DFT results

[a learned potential, quasi-harmonic to first order, on a structure that the potential relaxed and DFT didn't] CuMn2AlTe4 (space group No. 121): α_L (directional avg., 300 K, ML potential) = 6.1 ppm/°C, linear thermal expansivity α averaged over 300–1000 K with a machine-learned force field = 6.5 ppm/°C, mean Grüneisen constant at 300 K using a machine-learned force field = 0.65, MLIP-predicted isochoric thermal pressure coefficient at 300 K = 0.88 MPa/K, MLIP-predicted coefficient of thermal expansion α_a at 300 K = 8.9 ppm/°C, MLIP-predicted axial thermal expansion coefficient α_b at 300 K = 8.9 ppm/°C
[r2SCAN+rVV10] Li3Ti3Ta2Co5Ge5 (space group No. 5): enthalpy of formation = -0.50 eV/atom
[strained cells' stresses (r2SCAN)] NaZnSnSb (space group No. 19), temperature: 600, bands: hse06, carriers: holes, doping: 19: longitudinal (P-wave) modulus fed into AMSET = 72 GPa
[r2SCAN+rVV10] InAlO3 (space group No. 194), (10-11) slab: E_surf = 1.70 J m-2
[r2SCAN+rVV10 with independent particles and HSE06's gap, where absorption reaches 1 per μm] Ag3PTe4 (space group No. 31): optical absorption edge taken at α = 1 μm⁻¹ = 0.69 eV
[r²SCAN] ScNi (space group No. 221), (110) slab, no spin: E_surf = 1.45 J m-2
[Boltzmann equation in r2SCAN] ZnGaAsS (space group R3m), temperature: 300, grain: 20: average κ_L at 300 K (BTE, r2SCAN) = 19.72 W m⁻¹ K⁻¹, worst-direction phonon thermal conductivity k_ph at 300 K (Boltzmann transport, r2SCAN) = 19.45 W m⁻¹ K⁻¹, r2SCAN Boltzmann-transport lattice thermal conductivity anisotropy (highest/lowest direction) at 300 K = 1.02, average phonon broadening relative to mode frequency at 300 K from the BTE with the r2SCAN functional = 1.43 %, r2SCAN BTE coherent share of κ_lat at 300 K = 0.61 %, mean phonon thermal conductivity κ_ph at 300 K and 20 nm grain size calculated with the r2SCAN functional = 3.82 W m⁻¹ K⁻¹
[r²SCAN] TaMo3 (space group Fm-3m), (211) surface: E_surf = 3.21 J m-2
[HSE] CeHf3O8 (space group No. 2): ε_∞ = 4.54, lowest optical phonon frequency at Γ = 68 cm⁻¹, highest zone-centre vibrational frequency including the LO shift = 769 cm⁻¹
[strained cells' stresses (r2SCAN+rVV10)] Se5S (space group No. 5), temperature: 600, bands: hse06, carriers: holes, doping: 19: longitudinal (P-wave) modulus fed into AMSET = 34 GPa
[r2SCAN+rVV10 with the gap of HSE06, with independent particles] Li4In7AlGe4Sb4 (space group P2): film k at 365 nm = 2.73, optical constant n of the film at a wavelength of 365 nm = 4.17
[Boltzmann equation in r2SCAN] ZnGa2GeN4 (space group No. 31), temperature: 300, grain: 20: average κ_L at 300 K (BTE, r2SCAN) = 91.22 W m⁻¹ K⁻¹, worst-direction phonon thermal conductivity k_ph at 300 K (Boltzmann transport, r2SCAN) = 88.86 W m⁻¹ K⁻¹, r2SCAN Boltzmann-transport lattice thermal conductivity anisotropy (highest/lowest direction) at 300 K = 1.06, average phonon broadening relative to mode frequency at 300 K from the BTE with the r2SCAN functional = 0.45 %, r2SCAN BTE coherent share of κ_lat at 300 K = 0.26 %, mean phonon thermal conductivity κ_ph at 300 K and 20 nm grain size calculated with the r2SCAN functional = 9.5 W m⁻¹ K⁻¹
[r²SCAN] Sr3LaNi4H12 (space group No. 229): shear elastic modulus = 47 GPa, elastic modulus = 120 GPa
[HSE] MgTlAs (space group No. 129): theoretical minimum vertical gap between the valence and conduction bands = 1.00 eV
[HSE] AgCl (space group P63/mmc): HSE06-calculated position of the strongest infrared absorption line = 99 cm⁻¹, IR intensity of the strongest mode (HSE06) = 151 km/mol per formula unit, volume-normalised total infrared band strength at the HSE06 level = 5.05 km/mol per Å³, HSE06-calculated ratio of the strongest infrared line's strength to the summed strength of all lines = 67 %, highest Γ-point phonon frequency without LO–TO splitting (HSE06) = 183 cm⁻¹; vs measured: AgCl (Fm-3m): highest zone-centre phonon 119 cm⁻¹ (25 K, far-infrared reflection)
[perturbation theory (r2SCAN)] Sr2MgBi2 (space group Cmc21), temperature: 600, bands: hse06, carriers: holes, doping: 19: ion-clamped dielectric constant passed to AMSET = 9.9